compound, symmetry, theory, shear modulus [GPa], Young's modulus [GPa], experiment
Cd(SH)Br, P63mc, r2SCAN+rVV10, 9, 24, -
Ta7Fe6, R-3m, r2SCAN meta-GGA, 97, 251, Young's modulus = 257 GPa (nanoindentation)
LuAl3C3, P63/mmc, r2SCAN meta-GGA, 152, 353, -
NaHf3N4, P63/mmc, DFT (PBEsol), 97, 244, -
Sr7Pb3N2, Cmmm, r2SCAN meta-GGA, 30, 71, -
scandium oxysulfide (Sc2O2S), P63/mmc, r2SCAN+rVV10, 77, 198, -
paramelaconite (Cu4O3), -, r2SCAN meta-GGA, 23, 66, -
K2SnO3, Pnma, r2SCAN meta-GGA, 25, 64, -
Ca3Ni4Ga4, I-43m, r2SCAN meta-GGA, 41, 106, -
Ga2GeTe, I-42d, DFT (PBEsol), 30, 76, -
germanium diselenide (GeSe2), Fdd2, r2SCAN meta-GGA, 10, 23, "GeSe2 (amorphous): shear modulus = 11 GPa, Young's modulus = 27.5 GPa"
CrB-type NbB, Cmcm, DFT (PBEsol), 212, 507, -
GdSnTe, P4/nmm, r2SCAN meta-GGA, 35, 86, -
CaRh2B2, Fddd, r2SCAN meta-GGA, 58, 155, -
Th2Au3Al4Si2, Cmmm, r2SCAN meta-GGA, 67, 171, -
Sr3Pt4Cd7, C2/m, r2SCAN meta-GGA, 23, 61, -
MgMnFe, Amm2, r2SCAN meta-GGA, 52, 123, -
YGaTe2, P21/m, r2SCAN+rVV10, 38, 94, -
breyite (CaSiO3), P-1, r2SCAN+rVV10, 46, 117, -
Bi(SeO3)Cl, P212121, r2SCAN+rVV10, 21, 50, -
Hf5Al2C3, R-3m, r2SCAN meta-GGA, 124, 294, -
HfZr3O, Pm-3m, DFT (PBEsol), 72, 184, -
V7Co, Im-3m, r2SCAN meta-GGA, 26, 76, -
CuRuO4, Pnc2, r2SCAN meta-GGA, 83, 216, -
BiMgO3, P21/c, r2SCAN meta-GGA, 65, 168, -
Nb4SiSb2, I4/mcm, r2SCAN+rVV10, 84, 209, -
Ba6Ti7Ta9O42, Cm, r2SCAN meta-GGA, 85, 215, -
LiMgH3, R3c, r2SCAN meta-GGA, 35, 83, -
Ag2GaAlO4, P-3m1, r2SCAN meta-GGA, 55, 148, -
tetragonal Pt3Al, P4/mbm, r2SCAN meta-GGA, 84, 225, -
CaTh2Bi3, Immm, r2SCAN+rVV10, 32, 82, -
Na2CuF4, P21/c, r2SCAN+U, 28, 71, -